Relaxed structures from a DFT study of Mn on Zn's site in ZnO (P63mc)

They can include metastable forms, forms that only their symmetry keeps from distorting, and reference structures, such as a clean host or a free molecule. Many lattices were held, and may come from another functional.

A supercell with the defect (1 Mn, 36 O and 35 Zn atoms, charge +1, net moment 4 μB), relaxed in r2SCAN:
72
Lattice="9.7223 0 0 4.8612 8.4198 0 0 0 10.4402" pbc="T T T"
Zn 3.25 1.848 0.013
Zn 8.017 4.706 0.025
Zn 11.327 4.697 0.012
Zn 6.463 7.395 0.027
Zn 9.716 7.48 0.008
O 9.819 1.925 1.889
O 3.265 1.869 1.979
O 6.526 1.873 1.956
O 4.853 4.672 1.972
O 8.101 4.683 1.991
O 11.354 4.699 1.979
O 6.486 7.479 1.992
O 9.733 7.489 1.982
O 12.989 7.52 1.956
Zn 1.678 0.915 2.635
Zn 4.898 0.942 2.607
Zn 8.143 0.958 2.6
Zn 3.239 3.74 2.623
Zn 6.473 3.745 2.611
Zn 9.735 3.8 2.634
Zn 4.86 6.538 2.611
Zn 8.117 6.556 2.63
Zn 11.367 6.576 2.608
O 1.624 0.934 4.596
O 4.87 0.94 4.586
O 8.135 0.953 4.568
O 3.23 3.735 4.601
O 6.48 3.744 4.586
O 9.724 3.745 4.595
O 4.863 6.544 4.587
O 8.106 6.55 4.603
O 11.352 6.553 4.586
Zn 3.252 1.866 5.231
Zn 6.493 1.873 5.202
Zn 9.745 1.883 5.238
Zn 4.855 4.672 5.215
Zn 8.094 4.678 5.222
Zn 11.345 4.689 5.231
Zn 6.479 7.475 5.222
Zn 9.73 7.488 5.214
Zn 12.972 7.491 5.202
O 3.221 1.851 7.224
O 6.475 1.869 7.187
O 9.731 1.876 7.229
O 4.836 4.662 7.197
O 8.086 4.672 7.21
O 11.316 4.671 7.223
O 6.469 7.473 7.21
O 9.717 7.481 7.196
O 12.959 7.479 7.187
Zn 1.616 0.907 7.823
Zn 4.861 0.928 7.817
Zn 8.089 0.928 7.764
Zn 3.222 3.731 7.824
Zn 6.459 3.74 7.819
Zn 9.696 3.752 7.823
Zn 4.848 6.529 7.819
Zn 8.101 6.548 7.818
Zn 11.336 6.553 7.816
O 4.862 0.929 9.805
O 8.17 0.974 9.764
O 3.179 3.706 9.81
O 6.447 3.735 9.803
O 4.838 6.52 9.803
O 8.1 6.548 9.804
O 11.338 6.552 9.805
O 1.549 0.881 9.876
O 9.641 3.71 9.874
Zn 6.481 1.869 10.419
Mn 9.758 1.891 10.423
Zn 4.808 4.646 10.435
Zn 12.962 7.483 10.419

A supercell with the defect (1 Mn, 96 O and 95 Zn atoms, charge +1, net moment 4 μB), relaxed in r2SCAN:
192
Lattice="12.9631 0 0 6.4815 11.2264 0 0 0 15.6603" pbc="T T T"
Zn 3.249 1.85 0.015
Zn 11.261 4.726 0.027
Zn 14.569 4.696 0.015
Zn 9.709 7.476 -0.001
Zn 12.956 7.496 0.005
Zn 8.103 10.196 0.027
Zn 11.349 10.279 0.004
O 13.053 1.922 1.896
O 3.256 1.868 1.981
O 6.502 1.869 1.971
O 9.768 1.877 1.951
O 4.854 4.673 1.971
O 8.1 4.674 1.974
O 11.341 4.685 1.992
O 14.589 4.692 1.981
O 6.477 7.483 1.974
O 9.72 7.483 1.977
O 12.966 7.49 1.981
O 16.212 7.502 1.971
O 8.108 10.285 1.992
O 11.35 10.289 1.981
O 14.6 10.3 1.974
O 17.852 10.327 1.951
Zn 1.668 0.915 2.636
Zn 4.887 0.933 2.616
Zn 8.131 0.946 2.6
Zn 11.381 0.957 2.601
Zn 3.241 3.742 2.62
Zn 6.476 3.741 2.607
Zn 9.714 3.745 2.616
Zn 12.97 3.792 2.637
Zn 4.857 6.544 2.607
Zn 8.098 6.546 2.609
Zn 11.344 6.565 2.624
Zn 14.594 6.571 2.616
Zn 6.48 9.346 2.617
Zn 9.738 9.347 2.624
Zn 12.979 9.364 2.613
Zn 16.228 9.374 2.6
O 1.626 0.94 4.594
O 4.87 0.938 4.591
O 8.123 0.945 4.578
O 11.376 0.955 4.564
O 3.239 3.741 4.593
O 6.482 3.743 4.585
O 9.729 3.744 4.589
O 12.97 3.745 4.595
O 4.862 6.549 4.585
O 8.104 6.55 4.587
O 11.348 6.553 4.597
O 14.59 6.555 4.591
O 6.486 9.36 4.59
O 9.729 9.358 4.597
O 12.974 9.362 4.59
O 16.223 9.369 4.578
Zn 3.255 1.874 5.234
Zn 6.496 1.872 5.217
Zn 9.742 1.874 5.221
Zn 12.983 1.883 5.249
Zn 4.863 4.679 5.223
Zn 8.102 4.678 5.218
Zn 11.344 4.684 5.23
Zn 14.594 4.689 5.234
Zn 6.482 7.484 5.218
Zn 9.723 7.484 5.225
Zn 12.97 7.492 5.226
Zn 16.212 7.497 5.217
Zn 8.108 10.289 5.229
Zn 11.352 10.293 5.225
Zn 14.596 10.298 5.212
Zn 17.836 10.307 5.221
O 3.24 1.87 7.211
O 6.483 1.869 7.197
O 9.731 1.869 7.199
O 12.968 1.873 7.22
O 4.855 4.674 7.203
O 8.1 4.675 7.197
O 11.345 4.676 7.207
O 14.583 4.677 7.211
O 6.478 7.484 7.198
O 9.721 7.483 7.204
O 12.964 7.484 7.205
O 16.203 7.487 7.197
O 8.102 10.293 7.207
O 11.343 10.292 7.204
O 14.587 10.293 7.192
O 17.827 10.3 7.199
Zn 1.625 0.932 7.846
Zn 4.864 0.936 7.833
Zn 8.104 0.936 7.822
Zn 11.345 0.937 7.846
Zn 3.239 3.74 7.843
Zn 6.479 3.74 7.826
Zn 9.72 3.743 7.826
Zn 12.963 3.747 7.846
Zn 4.858 6.547 7.826
Zn 8.098 6.547 7.824
Zn 11.342 6.55 7.83
Zn 14.585 6.551 7.833
Zn 6.481 9.352 7.827
Zn 9.724 9.354 7.83
Zn 12.967 9.357 7.825
Zn 16.205 9.357 7.823
O 1.618 0.93 9.831
O 4.855 0.935 9.818
O 8.098 0.935 9.805
O 11.344 0.937 9.832
O 3.229 3.735 9.829
O 6.473 3.739 9.809
O 9.717 3.745 9.81
O 12.958 3.743 9.831
O 4.854 6.543 9.809
O 8.097 6.546 9.806
O 11.34 6.548 9.813
O 14.58 6.544 9.818
O 6.481 9.35 9.81
O 9.72 9.353 9.814
O 12.963 9.355 9.807
O 16.201 9.353 9.806
Zn 6.479 1.87 10.433
Zn 9.711 1.875 10.426
Zn 12.968 1.874 10.443
Zn 4.856 4.675 10.435
Zn 8.092 4.678 10.43
Zn 11.333 4.682 10.438
Zn 6.476 7.476 10.43
Zn 9.716 7.48 10.431
Zn 12.96 7.486 10.433
Zn 16.201 7.483 10.433
Zn 8.1 10.28 10.438
Zn 11.343 10.287 10.433
Zn 14.582 10.29 10.43
Zn 17.822 10.28 10.427
Zn 3.24 1.866 10.453
Zn 14.579 4.68 10.453
O 6.471 1.865 12.419
O 9.711 1.875 12.415
O 12.971 1.875 12.45
O 4.837 4.664 12.422
O 8.081 4.673 12.415
O 11.327 4.678 12.431
O 6.467 7.468 12.414
O 9.709 7.476 12.416
O 12.955 7.483 12.418
O 16.193 7.479 12.42
O 8.094 10.276 12.432
O 11.338 10.284 12.418
O 14.581 10.289 12.414
O 17.822 10.279 12.416
O 3.221 1.852 12.451
O 14.557 4.67 12.451
Zn 1.614 0.904 13.039
Zn 4.861 0.923 13.043
Zn 8.091 0.931 13.035
Zn 11.326 0.926 12.971
Zn 3.225 3.733 13.048
Zn 6.464 3.737 13.041
Zn 9.697 3.747 13.038
Zn 12.933 3.752 13.039
Zn 4.848 6.537 13.041
Zn 8.09 6.542 13.043
Zn 11.333 6.557 13.04
Zn 14.572 6.555 13.044
Zn 6.474 9.33 13.038
Zn 9.725 9.342 13.04
Zn 16.194 9.349 13.035
Zn 12.961 9.354 13.041
O 4.847 0.926 15.031
O 8.121 0.938 15.022
O 11.424 0.983 14.976
O 3.186 3.71 15.037
O 6.452 3.731 15.024
O 9.7 3.745 15.023
O 4.836 6.529 15.024
O 8.09 6.543 15.027
O 14.568 6.542 15.031
O 11.339 6.56 15.025
O 6.473 9.334 15.023
O 9.73 9.347 15.025
O 12.971 9.36 15.025
O 16.216 9.371 15.022
O 1.549 0.878 15.094
O 12.877 3.709 15.093
Zn 9.728 1.881 15.636
Mn 12.998 1.891 15.633
Zn 17.835 10.291 15.635
Zn 6.483 1.861 15.652
Zn 4.827 4.658 15.653
Zn 8.066 4.672 15.655
Zn 6.458 7.456 15.656
Zn 16.196 7.491 15.652
Zn 14.586 10.292 15.658

A supercell with the defect (1 Mn, 36 O and 35 Zn atoms, charge +1, net moment 4 μB), relaxed in HSE06 with r2SCAN's correction to the forces for the k-mesh:
72
Lattice="9.7644 0 0 4.8822 8.4562 0 0 0 10.4873" pbc="T T T"
Zn 3.277 1.871 0.015
Zn 8.063 4.724 0.022
Zn 11.394 4.723 0.014
Zn 6.494 7.44 0.023
Zn 9.76 7.514 0.006
O 9.849 1.926 1.855
O 3.273 1.879 1.991
O 6.541 1.882 1.969
O 4.875 4.693 1.983
O 8.132 4.699 1.999
O 11.402 4.713 1.991
O 6.509 7.51 2
O 9.769 7.518 1.992
O 13.038 7.541 1.969
Zn 1.688 0.913 2.64
Zn 4.908 0.94 2.622
Zn 8.145 0.943 2.61
Zn 3.255 3.757 2.637
Zn 6.498 3.759 2.626
Zn 9.773 3.822 2.638
Zn 4.878 6.565 2.626
Zn 8.145 6.58 2.64
Zn 11.406 6.597 2.622
O 1.626 0.942 4.609
O 4.889 0.944 4.609
O 8.167 0.957 4.583
O 3.247 3.753 4.624
O 6.509 3.76 4.611
O 9.766 3.756 4.608
O 4.884 6.576 4.611
O 8.139 6.578 4.623
O 11.399 6.581 4.609
Zn 6.519 1.883 5.229
Zn 4.879 4.696 5.241
Zn 8.132 4.7 5.245
Zn 6.509 7.511 5.246
Zn 9.771 7.52 5.24
Zn 13.027 7.523 5.229
Zn 3.264 1.877 5.253
Zn 9.781 1.889 5.264
Zn 11.395 4.707 5.252
O 6.501 1.874 7.222
O 4.86 4.685 7.233
O 8.124 4.689 7.244
O 6.496 7.51 7.245
O 9.756 7.511 7.231
O 13.011 7.512 7.222
O 3.232 1.86 7.254
O 9.767 1.881 7.266
O 11.364 4.688 7.253
Zn 8.116 0.927 7.819
Zn 1.62 0.913 7.857
Zn 4.878 0.929 7.853
Zn 3.236 3.748 7.858
Zn 6.487 3.752 7.854
Zn 9.738 3.765 7.858
Zn 4.866 6.56 7.855
Zn 8.132 6.573 7.855
Zn 11.382 6.578 7.852
O 4.88 0.934 9.85
O 8.191 0.971 9.825
O 6.483 3.753 9.848
O 4.864 6.557 9.848
O 11.386 6.58 9.85
O 1.558 0.906 9.933
O 3.208 3.732 9.855
O 9.701 3.72 9.93
O 8.133 6.576 9.852
Zn 6.507 1.88 10.467
Mn 9.81 1.905 10.485
Zn 4.845 4.677 10.482
Zn 13.018 7.515 10.468

A supercell with the defect (1 Mn, 36 O and 35 Zn atoms, charge +1, net moment 4 μB), relaxed in PBEsol with r2SCAN's correction to the forces for the k-mesh:
72
Lattice="9.708 0 0 4.854 8.4074 0 0 0 10.449" pbc="T T T"
Zn 3.242 1.85 0.015
Zn 8.009 4.702 0.029
Zn 11.311 4.687 0.014
Zn 6.457 7.389 0.029
Zn 9.705 7.472 0.012
O 9.808 1.924 1.887
O 3.26 1.866 1.98
O 6.515 1.87 1.954
O 4.844 4.664 1.974
O 8.087 4.675 1.992
O 11.337 4.692 1.979
O 6.475 7.467 1.993
O 9.716 7.477 1.983
O 12.968 7.509 1.954
Zn 1.676 0.912 2.639
Zn 4.889 0.938 2.612
Zn 8.13 0.956 2.602
Zn 3.231 3.733 2.629
Zn 6.461 3.738 2.616
Zn 9.719 3.794 2.638
Zn 4.85 6.528 2.616
Zn 8.102 6.544 2.636
Zn 11.348 6.565 2.612
O 1.625 0.934 4.598
O 4.864 0.941 4.588
O 8.124 0.954 4.567
O 3.227 3.731 4.605
O 6.473 3.741 4.589
O 9.712 3.743 4.598
O 4.859 6.538 4.589
O 8.096 6.542 4.608
O 11.338 6.545 4.589
Zn 3.249 1.866 5.241
Zn 6.486 1.874 5.207
Zn 9.733 1.883 5.24
Zn 4.851 4.67 5.221
Zn 8.087 4.674 5.232
Zn 11.331 4.684 5.241
Zn 6.473 7.469 5.232
Zn 9.719 7.48 5.221
Zn 12.956 7.483 5.207
O 3.208 1.844 7.231
O 6.457 1.864 7.191
O 9.709 1.868 7.226
O 4.824 4.653 7.201
O 8.072 4.66 7.217
O 11.291 4.658 7.231
O 6.455 7.462 7.217
O 9.698 7.467 7.201
O 12.933 7.462 7.191
Zn 1.601 0.905 7.842
Zn 4.846 0.922 7.826
Zn 8.07 0.922 7.766
Zn 3.212 3.722 7.832
Zn 6.444 3.731 7.827
Zn 9.675 3.735 7.842
Zn 4.836 6.517 7.827
Zn 8.083 6.534 7.827
Zn 11.313 6.537 7.826
O 4.855 0.932 9.813
O 8.167 0.981 9.765
O 3.178 3.704 9.816
O 6.439 3.733 9.808
O 4.834 6.514 9.809
O 8.091 6.541 9.811
O 11.324 6.543 9.813
O 1.536 0.887 9.891
O 9.625 3.692 9.888
Zn 6.474 1.873 10.429
Mn 9.732 1.883 10.445
Zn 4.805 4.644 10.447
Zn 12.948 7.475 10.429
